r2SCAN predicts that Rh5Au (space group No. 123) (on the lattice of Pt5Au) has a lowest zone-center optical phonon frequency (negative if imaginary) of 55.71 cm⁻¹. PBEsol gives CsVS2 (space group No. 15) (-3% uniaxial strain along [010]) a lowest zone-center optical phonon frequency (negative if imaginary) of 44.99 cm⁻¹. PBEsol predicts that ordered TaZr0.75Ti0.25Si (space group No. 12) has a polycrystalline P-wave velocity of 5.155 km s⁻¹, a polycrystalline transverse sound velocity of 2.597 km s⁻¹ and a θD from elastic constants of 339.1 K. HSE06 gives RhPdZnAl (space group P4mm) (-1.5% uniaxial strain along [110]) a lowest zone-center optical phonon frequency (negative if imaginary) of 118.2 cm⁻¹. PET-OMat-S (machine-learned potential) predicts that Fe2CoIr6 (space group P-31m) (+1.5% biaxial strain in the (0001) plane) has a lowest zone-center optical phonon frequency (negative if imaginary) of 83.20 cm⁻¹. PBEsol predicts that HfZr2NbN4 (space group P3m1) has a ΔHf of -1.71 eV/atom. HSE06 gives GaB2AlN3As (space group No. 6) a ΔHf of -0.39 eV/atom. r2SCAN predicts that BaPd2Sn2 (space group No. 12) (+2.4% uniaxial strain along [100]) has a longest Pd bond length in the first coordination shell of 2.995 angstrom and a mean ε_trans of -0.662 %. PET-OMAD-S (machine-learned potential) gives TiTaNbIr (space group No. 216) a V/N of 15.9 Å^3/atom. LDA predicts that ordered CoSn1.5Si0.5 (space group No. 224) (remark: doubtful: the cell and its end members may not have kept one structure) has a ΔE_mix vs. Fm-3m CoSi2 and Fm-3m CoSn2 of 133.1 meV atom⁻¹. HSE06 predicts that Na3InI2Cl4 (space group No. 2) (+3% biaxial strain in the (001) plane, other dimensions held) has a calculated smallest direct gap of 3.081 eV, a strain energy of 5.671 meV atom⁻¹ and an average of the two in-plane principal stresses (tension taken as positive) of 0.919 GPa. PBEsol gives Y2Sc2O (space group P4/mmm) an a of 4.953 angstrom, a c-axis length of 4.246 angstrom, a mass per unit volume of 4.523 g/cc and a mean nearest-neighbour distance of 2.492 angstrom. PBEsol predicts that TiCoAgCu (space group No. 99) (at 2 GPa) has an ab-plane ρ × λ of 9.688 10⁻¹⁶ Ω m² and a ρλ product along [001] of 18.39 10⁻¹⁶ Ω m². revTPSS predicts that W2MnRu (space group No. 225) has a V/N of 14.0 Å^3/atom. MS-B86bl gives ZrPtNiZn (space group No. 119) a near-Fermi-level density of states (DOS, window half-width ≈ 0.2 eV) of 0.611 states/eV per atom and a mean magnitude of the group velocity on the Fermi surface of 4.665 10⁵ m/s. HSE06 gives ordered PbS0.25Se0.75 (space group No. 47) a lowest zone-center optical phonon frequency (negative if imaginary) of -52.42 cm⁻¹. PBEsol predicts that ordered Al2Te0.5S2.5 (space group No. 1) has a relative permittivity εr (electronic contribution, averaged over directions) of 5.973 and a directionally averaged long-wavelength refractive index of 2.444. rVV10 gives AgSCO3F3 (space group No. 148) a ΔHf of -1.26 eV/atom. r2SCAN gives MgZn3Te4 (space group P-4m2) an a of 4.375 angstrom, a c-axis length of 12.47 angstrom, a mass per unit volume of 5.086 g/cc and a mean nearest-neighbour distance of 2.672 angstrom. r2SCAN gives ordered Ga1.5Al0.5NP (space group No. 156) (+0.75% uniaxial strain along [11-20]) a V/N of 15.6 Å^3/atom. HSE06 gives Ti2Pd3 (space group C2/m) (remark: doubtful: it relaxed to a cell whose proportions differ from the given one's by over 8%) a lowest zone-center optical phonon frequency (negative if imaginary) of 116.0 cm⁻¹. r2SCAN predicts that tetragonal ZrO2 has an a of 3.601 angstrom, a c-axis length of 5.228 angstrom, a mass per unit volume of 6.036 g/cc, a mean nearest-neighbour distance of 2.074 angstrom, a minimum first-shell coordination distance d_min of O of 2.074 angstrom and a longest O bond length in the first coordination shell of 2.074 angstrom. As measured, it has a = 3.596, c = 5.177 Å (diffraction) and a density of 6.1 g/cm³ (tetragonal, theoretical density). HSE06 predicts that ordered MgZn0.25Cd0.75In (space group No. 215) has a calculated VBM–CBM gap of 0.00 eV. Tersoff (force field) predicts that ordered Ge0.6Si0.4 (space group No. 166) (+1.5% biaxial strain in the (0001) plane) has a strain energy of 5.807 meV atom⁻¹ and an average of the two in-plane principal stresses (tension taken as positive) of 2.819 GPa.